compound & space group & system & theory & remark & result & experiment \\
\hline
hexagonal GeSiO4 & P63, hexagonal & (0001) biaxial strain, ε = -1% & RPBE & - & calculated smallest direct gap 4.408 eV & - \\
orthorhombic BaSrZrTiO6 & Pmmm, orthorhombic & at 4 GPa & GGA-PBE & - & longest distance from Ti to its first shell of neighbours 2.043 Å; change in volume -2.384 % & - \\
monoclinic La2YAlO6 & C2/m, monoclinic & - & r²SCAN & - & mean electron mass 1.17 m_e & - \\
Mg2CdZn3O6 & Pmmm & - & PET-OMat-S (machine-learned potential) & - & volume 10.7 Å³/atom & - \\
lacunar spinel V4AlS8 & F-43m, cubic & - & GGA-PBE & - & lattice constant a 9.714 Å; density 3.530 g/cm³; mean distance to the nearest neighbour 2.292 Å; shortest distance from S to its first shell of neighbours 2.276 Å; longest distance from S to its first shell of neighbours 2.544 Å & a = 9.656 Å (X-ray powder diffraction) \\
orthorhombic Rb2SnAs2 & Ibam, orthorhombic & in the Cs2SnAs2 lattice & SCAN & - & hole mass (harmonic mean over directions) 1.372 m_e & - \\
cubic Lu4Ni7Ge6 & Im-3m, cubic & - & GGA-PBE & - & volume 15.5 Å³/atom & - \\
tetragonal ZnGeO2 & P4mm, tetragonal & in the PtGeO2 lattice & LDA & doubtful & hole mass (harmonic mean over directions) 0.663 m_e & - \\
trigonal SbBP2 & P3m1, trigonal & in the AlBP2 lattice & r2SCAN+D3(BJ) & - & density of states within about 0.2 eV of the Fermi level 0.469 states/eV per atom & - \\
tetragonal PbSi3 & P-4m2, tetragonal & - & GGA-PBE & - & density of states within about 0.2 eV of the Fermi level 0.058 states/eV per atom & - \\
trigonal SiSn & P3m1, trigonal & - & HSE06@PBE & - & calculated smallest direct gap 0.617 eV & - \\
InAl3Sb4 & Pm & - & GGA-PBE & - & energy of formation -0.14 eV/atom & - \\